Computed values

hexagonal SnNaP in No. 186
functional: DFT-PBE
atomic volume: 26.4 Å³ per atom

Heusler MnRh2Ge in Fm-3m
functional: DFT (r2SCAN)
atomic volume: 13.7 Å³ per atom

FeCr2InO4Cl4, isolated sheet
functional: r²SCAN+rVV10
remark: not the ground state
magnetic moment per atom: 0.92 μ_B/atom

rhombohedral Cs2Rb2PCl in No. 166
functional: HSE03
remark: doubtful: the step to a band edge, which was taken from another method's bands, may not hold here
calculated E_g: 0.37 eV

tetragonal ZnMgO2 in No. 115
functional: DFT (LDA)
calculated E_g: 2.05 eV
measured: Mg0.5Zn0.5O (alloy): band gap = 4.5 eV (film)

Fe3Co2Pt in P4/mmm
functional: DFT-PBEsol
magnetic moment per atom: 2.00 μ_B/atom

trigonal TiZrHfN3 in No. 156, -2.4% biaxial strain in the (0001) plane
functional: DFT (r2SCAN)
calculated E_g: 0.00 eV

monoclinic TiZrHf2O8 in No. 6
functional: hybrid DFT (HSE06)
calculated minimum direct band gap: 4.644 eV

hexagonal Ga2La in No. 191
functional: PET-OMAD-S (machine-learned potential)
atomic volume: 23.0 Å³ per atom
measured: volume = 23.71 Å³/atom (diffraction)

monoclinic Ge3TiO8 in No. 10
functional: DFT-PBEsol
electron band mass: 0.44 m0

CaTiO3 in P4mm
functional: GW (G₀W₀@LDA)
calculated minimum direct band gap: 4.932 eV
measured: CaTiO3 (orthorhombic perovskite, Pnma): smallest direct gap = 3.5 eV (Gamma-Gamma, approximate)

tetragonal Ni3Co4Fe7 in No. 123, +2% uniaxial strain along [001]
functional: DFT-PBE
DOS near E_F (about ±0.4 eV): 0.945 states/eV per atom
spin polarisation near the Fermi level: -60.48 %
largest local magnetic moment (spin contribution): 2.782 Bohr magnetons
strain-induced change in total energy: 0.581 meV/atom
σ (uniaxial, tension positive): 0.707 GPa